Computed values

Task: estimate the LDA result for CoSi [#12].
Answer: cell volume per atom 10 Å3/atom

Q: What does r2SCAN give for ZnScGaS3Te [P1]?
A: The cell volume per atom is 26 Å3/atom.

Q: What does SevenNet-0 (machine-learned potential) give for PdNiAuSn [#119]?
A: The cell volume per atom is 16 Å3/atom.

Q: What does r²SCAN+D3(BJ) give for La₂AsS [#123]?
A: The cell volume per atom is 27 Å3/atom.

Task: estimate the HSE06 result for Cr₈Al₃B [#89].
Answer: cell volume per atom 12 Å3/atom

Q: What does PET-OMAD-S (machine-learned potential) give for Zn3Ag3Al2 [P-62m]?
A: The cell volume per atom is 16 Å3/atom.

Task: estimate the PBEsol result for SnSi4Ge2C [Cm].
Answer: cell volume per atom 19 Å3/atom

Task: estimate the HSE06 result for fluorite-type BaBr₂.
Answer: cell volume per atom 38 Å3/atom
Measurements on BaBr2 (Pnma) find a volume of 33.90 Å³/atom (diffraction).

Q: What does r²SCAN+SOC give for LaRu₂P₂ [#69]?
A: The cell volume per atom is 18 Å3/atom.

Task: estimate the LDA result for α-Ti [#194].
Answer: cell volume per atom 16 Å3/atom
In experiments on it, the volume is 17.64 Å³/atom (diffraction).

Q: What does PBEsol give for Y₄AgAl₃ [#47]?
A: The cell volume per atom is 23 Å3/atom.

Task: estimate the PET-OMat-S (machine-learned potential) result for D03 Fe₃Ga.
Answer: cell volume per atom 12 Å3/atom
Measurements on Fe3Ga (Pm-3m) find a volume of 12.45 Å³/atom (diffraction).

Task: estimate the r2SCAN result for ThTeF₂ [#59].
Answer: cell volume per atom 20 Å3/atom

Q: What does PBEsol give for Mg₂Zn₄Se₃S₂Te [#1]?
A: The cell volume per atom is 23 Å3/atom.

Q: What does PBEsol give for LiIrS₂ [#166]?
A: The cell volume per atom is 16 Å3/atom.

Task: estimate the rVV10+SOC result for MgCdSe₂ [#115].
Answer: cell volume per atom 28 Å3/atom

Task: estimate the PBEsol result for SrAlInSnO6 [R3].
Answer: cell volume per atom 14 Å3/atom

Task: estimate the PBEsol result for Cd4STe3 [R3m].
Answer: cell volume per atom 32 Å3/atom

Task: estimate the LDA result for BiBr₃ [#12] (under biaxial strain of +1% in the (001) plane).
Answer: cell volume per atom 31 Å3/atom
As measured, unstrained BiBr3 (C2/m) has a volume of 36.37 Å³/atom (diffraction).

Q: What does MACE-MPA-0 (machine-learned potential) give for MoSi2-type Ti₂Pd [#139]?
A: The cell volume per atom is 16 Å3/atom.
Measurements on it find a volume of 16.00 Å³/atom (diffraction).

Q: What does r2SCAN give for Sr₅MgS₆ [#12] ([010] axis strained uniaxially by -2.4%)?
A: The cell volume per atom is 26 Å3/atom.

Q: What does r²SCAN+D3(BJ) give for AsH [#40]?
A: The cell volume per atom is 17 Å3/atom.

Task: estimate the SevenNet-0 (machine-learned potential) result for HfGeO₄ [#65].
Answer: cell volume per atom 11 Å3/atom
Measurements on HfGeO4 (I41/a) find a volume of 10.34 Å³/atom (diffraction).

Task: estimate the PBEsol result for TaIrAl [#107].
Answer: cell volume per atom 15 Å3/atom